At the GGA-PBE level, Mg3NF3 [Pm-3m] (+2.4% biaxial strain in the (111) plane) (remark: without LO-TO splitting) shows a highest phonon wavenumber at q = 0 (without LO–TO splitting) of 542 cm⁻¹.
At the PET-OMAD-S (machine-learned potential) level, SnSi3 [P-4m2] (remark: without LO-TO splitting) shows a highest phonon wavenumber at q = 0 (without LO–TO splitting) of 452 cm⁻¹.
According to GGA-PBEsol, cubic ZnTe (at 0.5 GPa) (remark: without LO-TO splitting) has a highest phonon wavenumber at q = 0 (without LO–TO splitting) of 185 cm⁻¹. Experiment gives ZnTe (zinc blende, F-43m) at ambient pressure a highest zone-centre phonon of 177 cm⁻¹ (single crystal, 300 K, off-resonance Raman).
According to PET-OMAD-S (machine-learned potential), ordered YSc0.5In0.5N2 [R-3m] (remark: without LO-TO splitting) has a highest phonon wavenumber at q = 0 (without LO–TO splitting) of 591 cm⁻¹.
At the PET-OMAD-S (machine-learned potential) level, ordered Cd0.5Zn0.5S0.5Se0.5 [R3m] (remark: without LO-TO splitting) shows a highest phonon wavenumber at q = 0 (without LO–TO splitting) of 276 cm⁻¹.
According to PET-OMAD-S (machine-learned potential), PbGe [F-43m] (on the lattice of SnGe) (remark: without LO-TO splitting) has a highest phonon wavenumber at q = 0 (without LO–TO splitting) of 207 cm⁻¹.
According to PET-OMAD-S (machine-learned potential), LiCu2Al [Fm-3m] (remark: without LO-TO splitting) has a highest phonon wavenumber at q = 0 (without LO–TO splitting) of 431 cm⁻¹.
At the GGA-PBE level, MoP [I41md] (remark: without LO-TO splitting) shows a highest phonon wavenumber at q = 0 (without LO–TO splitting) of 426 cm⁻¹. Experimentally, MoP (P-6m2) has a highest zone-centre phonon of 409 cm⁻¹ (single crystal, Raman at room temperature).
At the GGA-PBEsol level, TaP [I41md] (at 8 GPa) (remark: without LO-TO splitting) shows a highest phonon wavenumber at q = 0 (without LO–TO splitting) of 426 cm⁻¹. Measurements on TaP (I41md) at ambient pressure find a highest zone-centre phonon of 411 cm⁻¹ (single crystal, Raman at room temperature).
According to MACE-MPA-0 (machine-learned potential), NbTi3N4 [Cmmm] (remark: without LO-TO splitting) has a highest phonon wavenumber at q = 0 (without LO–TO splitting) of 585 cm⁻¹.
According to GGA-PBEsol, ordered Ga0.75Al0.25P [R3m] (remark: without LO-TO splitting) has a highest phonon wavenumber at q = 0 (without LO–TO splitting) of 446 cm⁻¹.
According to GGA-PBEsol, 3C-SiC [F-43m] (-0.5% biaxial strain in the (001) plane) (remark: without LO-TO splitting) has a highest phonon wavenumber at q = 0 (without LO–TO splitting) of 795 cm⁻¹. Measurements on unstrained SiC (3C (zinc blende), F-43m) find a highest zone-centre phonon of 797.5 cm⁻¹ (292 K, FTIR reflectance).
According to GGA-PBEsol, Nb3W3Al2 [R32] (remark: without LO-TO splitting) has a highest phonon wavenumber at q = 0 (without LO–TO splitting) of 323 cm⁻¹.
According to r²SCAN, δ′-NbN [P63/mmc] (+2% biaxial strain in the (0001) plane) (remark: without LO-TO splitting) has a highest phonon wavenumber at q = 0 (without LO–TO splitting) of 643 cm⁻¹.
According to GGA-PBEsol, Ga2AlP3 [I-4m2] (remark: without LO-TO splitting) has a highest phonon wavenumber at q = 0 (without LO–TO splitting) of 444 cm⁻¹.
According to GGA-PBEsol, TiMoSi [I41md] (remark: without LO-TO splitting) has a highest phonon wavenumber at q = 0 (without LO–TO splitting) of 412 cm⁻¹.
At the GGA-PBEsol level, K2WCl6 [Fm-3m] (remark: without LO-TO splitting) shows a highest phonon wavenumber at q = 0 (without LO–TO splitting) of 357 cm⁻¹.
At the GGA-PBEsol level, ZrSiC2 [P3m1] (remark: without LO-TO splitting) shows a highest phonon wavenumber at q = 0 (without LO–TO splitting) of 765 cm⁻¹.
According to GGA-PBEsol, KLaS2 [R-3m] (remark: without LO-TO splitting) has a highest phonon wavenumber at q = 0 (without LO–TO splitting) of 239 cm⁻¹.
At the PET-OMAD-S (machine-learned potential) level, O3-NaScO2 [R-3m] (remark: without LO-TO splitting) shows a highest phonon wavenumber at q = 0 (without LO–TO splitting) of 520 cm⁻¹.
At the GGA-PBEsol level, hcp Ag [P63/mmc] (+1% uniaxial strain along [1-100]) (remark: without LO-TO splitting) shows a highest phonon wavenumber at q = 0 (without LO–TO splitting) of 178 cm⁻¹.
According to PET-OMat-S (machine-learned potential), NbWMo2 [Cmmm] (remark: without LO-TO splitting) has a highest phonon wavenumber at q = 0 (without LO–TO splitting) of 244 cm⁻¹.
At the EAM (force field) level, fluorite-type PtAl2 (at 4.5 GPa) (remark: without LO-TO splitting) shows a highest phonon wavenumber at q = 0 (without LO–TO splitting) of 265 cm⁻¹.
At the r²SCAN level, TiTaNb2C4 [P4/mmm] (remark: without LO-TO splitting) shows a highest phonon wavenumber at q = 0 (without LO–TO splitting) of 604 cm⁻¹.